At the PBE0@PBE level, AsSSe2Tl3 [Cm] (uniaxial strain ∥ [001]: +1.6%) shows a theoretical bandgap of 2.1 eV.
According to PBE, antiperovskite CGaMn3 (cell parameters taken from Mn3GaN) has a density of states N(E) averaged over approximately E_F ± 0.2 eV of 0.709 states/eV per atom, a degree of spin polarisation around E_F of -39.56 % and a max. atomic spin moment m_s of 1.167 Bohr magnetons. When unstrained CGaMn3 (Pm-3m) is measured, the ordered moment is 1.8 μB (for Mn, neutron diffraction).
At the PBE+D3(BJ) level, PbSiAs2 [R3m] (+1.5% biaxial strain in the (0001) plane, other dimensions held) (remark: without LO-TO splitting) shows a top zone-centre optical mode of 427 1/cm.
According to MEAM (force field), rock-salt niobium carbide ((001) in-plane biaxial strain of +2.25%, no out-of-plane cell relaxation) has a wavenumber of the lowest-lying optical phonon at the Brillouin zone centre (negative if imaginary) of 505.4 1/cm.
According to PET-MAD-S 1.6 (machine-learned potential), Ga3InN6Y2 [P31m] has a volume of 14 Å³ per atom.
At the rVV10 level, PbTiO3 [Pm-3m] (at 5 GPa) shows a volume of 12 Å³ per atom. In the lab, PbTiO3 (P4mm) at ambient pressure shows a volume of 12.63 Å³/atom (diffraction).
At the HSE06 level, a 2D slab of GeSe2Sn (remark: doubtful) shows an electron affinity χ of 3.6 eV.
At the LAK level, L10 NiPt [P4/mmm] (remark: doubtful: it includes the strain energy of another functional's geometry) shows a formation energy of -0.2 eV per atom. In the lab, Pt0.5Ni0.5 (alloy, Fm-3m) shows a formation enthalpy of -9.264 kJ/mol (298 K, solid solution, from solid Pt and Ni).
According to optB88-vdW, HfNb5N6 [P-6m2] has a density of states N(E) averaged over approximately E_F ± 0.4 eV of 0.239 states/eV per atom.
At the r2SCAN level, C15 HfZn2 shows a volume of 16 Å³ per atom. When it is measured, the volume is 16.34 Å³/atom (diffraction).
According to LDA, O5TaV [P2/m] (remark: doubtful) has an electron effective mass of 0.78 m0.
According to HSE06, Cd2HgS2Se [P3m1] ((0001)-plane biaxial strain: +0.8%) has a theoretical lowest direct bandgap of 0.869 eV.
According to PET-OMat-S (machine-learned potential), MgHg2N2 [P-3m1] has a formation energy of 0.6 eV per atom.
At the PBE level, hexagonal boron nitride (initialized in the P63/mmc phase) shows a theoretical bandgap of 3.5 eV. When it is measured, the band gap is 5.95 eV (hexagonal, single crystal, direct, estimated from experiment).
At the PBE+D3(BJ) level, zinc-blende gallium nitride shows a VRH shear modulus G of 101.5 GPa, a VRH Young's modulus of 255.9 GPa, a stiffness matrix element C11 of 257.8 GPa, a stiffness matrix element C12 of 138.6 GPa and a stiffness matrix element C44 of 145.0 GPa. As measured, it has a C11 of 285 GPa (4.7 K, picosecond acoustics). As measured, GaN (F-43m) has a Young's modulus of 293 GPa (film, Berkovich nanoindentation), a C12 of 149 GPa (film, 515 nm, 295 K, surface Brillouin scattering) and a C44 of 157.7 GPa (film, 515 nm, 295 K, surface Brillouin scattering). As measured, GaN (P63mc) has a shear modulus of 123 GPa (isotropic average of measured elastic constants).
At the SevenNet-0 (machine-learned potential) level, Cd4SeTe3 [Pm-3m] shows a bulk modulus B of 50 GPa.